compound & space group & case & theory & remark & result & measured \\
\hline
BeZn4S5 & I-4m2 & - & sX-LDA & - & electron effective mass m* 0.22 m₀ & - \\
potassium tetrafluoridobromate(III) & I4/mcm, no. 140 & neutral fluorine self-interstitial (F$_{i}$), 24-atom supercell & PBEsol & - & net spin magnetisation per cell 1 μB; largest local magnetic moment (spin contribution) 0.356 μB & - \\
GdCuGa$_{3}$ & I4mm, no. 107 & - & mBEEF & - & net spin moment 1.43 μB/atom & - \\
Rb4Au2O & C2/m & (010) surface, 8.7 Å film & r²SCAN & - & surface energy σ 0.23 J m-2 & - \\
ScBiO$_{3}$ & P2$_{1}$/c, no. 14 & (001) slab, 7.5 Å thick film & r²SCAN & - & electron affinity (EA) 2.32 eV & - \\
manganese(IV) oxide & Pnnm, no. 58 & neutral oxygen vacancy (V$_{O}$), supercell of 24 atoms, under oxygen-rich conditions & r²SCAN & doubtful: it includes the strain energy of another functional's geometry & formation energy E$_{f}$ 3.12 eV & - \\
ScNbO4 & C2/m & (110) surface, 11.1 Å film & WC & - & electron affinity (EA) 3.73 eV & - \\
Ru$_{4}$NiAl$_{5}$ & P4/mmm, no. 123 & - & LDA & - & near-Fermi-level density of states (DOS, window half-width ≈ 0.2 eV) 0.632 states/eV per atom & - \\
Nb$_{2}$WMoSe$_{8}$ & P3m1, no. 156 & - & rVV10 & - & near-Fermi-level density of states (DOS, window half-width ≈ 0.4 eV) 0.419 states/eV per atom & - \\
α-quartz silicon(IV) oxide & P3$_{2}$21, no. 154 & rhenium replacing silicon (Re$_{Si}$), on 1 of 9 sublattice sites & r²SCAN0 & doubtful: differences from other cells or methods may come from unequal k-meshes, smearings or other settings & largest local magnetic moment (spin contribution) 0.877 μB & - \\
Ti$_{5}$Se$_{4}$ & I4/m, no. 87 & - & LDA & doubtful: it includes the strain energy of another functional's geometry & E$_{form}$ -1.15 eV/atom & - \\
yttrium orthoscandate & Pnma, no. 62 & - & r²SCAN & - & bulk elastic modulus 178 GPa & - \\
SrYAgSe$_{3}$ & C2/m, no. 12 & neutral selenium self-interstitial (Se$_{i}$), 36-atom supercell & HSE06 & - & computed width of the largest electronic gap close to E$_{F}$ 1.522 eV; computed energy gap between occupied and unoccupied states 1.522 eV & - \\
Ti$_{3}$Mo & Imma, no. 74 & - & r²SCAN & doubtful: it includes the strain energy of another functional's geometry & E$_{form}$ 0.03 eV/atom & - \\
MgTi$_{4}$SnC$_{2}$ & P-6m2, no. 187 & - & HSE06 & - & near-Fermi-level density of states (DOS, window half-width ≈ 0.4 eV) 0.354 states/eV per atom & - \\
iron trigallide & P4$_{2}$/mnm, no. 136 & ruthenium replacing iron (Ru$_{Fe}$), on 1 of 8 sublattice sites & HSE06 & - & computed width of the largest electronic gap close to E$_{F}$ 0.836 eV; computed energy gap between occupied and unoccupied states 0.836 eV & - \\
ordered Mg$_{0.5}$Cd$_{0.5}$O & Pmmn, no. 59 & neutral oxygen vacancy (V$_{O}$) (next to 4 Cd and 2 Mg), 32-atom supercell & optB86b-vdW & - & computed width of the largest electronic gap close to E$_{F}$ 1.425 eV; computed energy gap between occupied and unoccupied states 1.425 eV & - \\
Sn3PtS5Te3 & Cm & neutral Sn vacancy (site 3 of 3), 24-atom cell & rVV10 & - & near-Fermi-level density of states (DOS, window half-width ≈ 0.4 eV) 0.269 states/eV per atom & - \\
ordered In$_{0.5}$Ga$_{0.5}$N & Pmc2$_{1}$, no. 26 & (010) slab, 11.6 Å thick film & HSE06 & - & computed band-gap energy 1.50 eV & In0.5Ga0.5N (alloy, wurtzite, P63mc): band gap 1.75 eV (film, 295 K, optical absorption) \\
Cs2KRbIn4O4 & P1, no. 1 & - & SOGGA & - & energy relative to the composition-weighted average of CsRbIn$_{2}$O$_{2}$ and CsKIn$_{2}$O$_{2}$ in their Cm forms 0.542 meV per atom & - \\
Mg$_{2}$TaN$_{3}$ & C2/m, no. 12 & zirconium replacing tantalum (Zr$_{Ta}$), on 1 of 6 sublattice sites & TM & doubtful: it includes the strain energy of another functional's geometry & substitutional energy 0.57 eV & - \\
Ti$_{2}$NbPd & P4/mmm, no. 123 & (110) slab, 9.0 Å thick film & SOGGA & doubtful: it includes the strain energy of another functional's geometry & surface energy σ 2.29 J m-2 & - \\
SrInN & - & (100) film, thickness ≈ 10 Å, indices referred to the ordered cell, Ag substituted for the outermost In & MS0 & - & near-Fermi-level density of states (DOS, window half-width ≈ 0.2 eV) 0.676 states/eV per atom & - \\
YPt$_{2}$Sn & P6$_{3}$/mmc, no. 194 & (10-10) slab, 3.9 Å thick film & SOGGA & doubtful: it includes the strain energy of another functional's geometry & surface energy σ 1.95 J m-2 & - \\